Computed values

monoclinic GeSi2N4 (#11), under 15 GPa by GFN1-xTB (tight binding) → atomic volume 11.0 Å^3/atom
orthorhombic Ta2WGe6 (#21) by PET-MAD-S 1.6 (machine-learned potential) → bulk modulus 151 GPa
tetragonal RbKHgO2 (#107) by DFT (PBEsol) → one-third of the trace of the high-frequency dielectric tensor 3.055, long-wavelength index of refraction (isotropic average) 1.748, optical birefringence (extraordinary minus ordinary) 0.230
orthorhombic BaPbTi2O6 (#25) by DFT (PBEsol) → crystal density 7.082 g/cc, mean NN distance 2.033 angstrom, cell parameter a 3.929 angstrom, lattice parameter b 5.634 angstrom, c-axis length 5.681 angstrom, mean bond length between the Pb site and its 12 nearest neighbours 2.820 angstrom
hexagonal TaInS2 (#187) by DFT (PBE) → atomic volume 21.5 Å^3/atom
cubic NaSrIn3P4 (#215) by DFT (PBE) → lowest optical phonon frequency at Γ (imaginary shown as negative) 65.15 cm-1
hexagonal AlLi (#187), in the AlZn lattice by PBE+D3 → density of states N(E) averaged over approximately EF ± 0.2 eV 0.265 states/eV per atom, mean Fermi speed 9.303 10⁵ m/s
monoclinic Cr3Se4 (C2/m), -0.8% uniaxial strain along [010] by DFT (LDA) → density of states N(E) averaged over approximately EF ± 0.2 eV 0.328 states/eV per atom, spin polarization near the Fermi level 82.49 %, maximum atom-resolved spin moment 3.717 Bohr magnetons [observed: unstrained Cr3Se4 (C2/m): ordered moment = 3 μB (for Cr, 4.2 K, Cr II site)]
AlB2-type magnesium diboride (#191), +4.5% axial strain along [1-100] at fixed cross-section by DFT (r2SCAN) (remark: without LO-TO splitting) → top zone-centre optical mode 694 cm-1
orthorhombic Fe2CoPt (#47) by SevenNet-0 (machine-learned potential) (remark: without LO-TO splitting) → top zone-centre optical mode 278 cm-1
B2 TiOs (#221) by SevenNet-0 (machine-learned potential) → atomic volume 14.9 Å^3/atom [observed: volume = 14.61 Å³/atom (diffraction)]
wurtzite GaN (P63mc), at 12 GPa by HSE06@PBE → calculated band-gap energy 3.67 eV [observed: GaN (wurtzite, P63mc) at ambient pressure: band gap = 3.3 eV]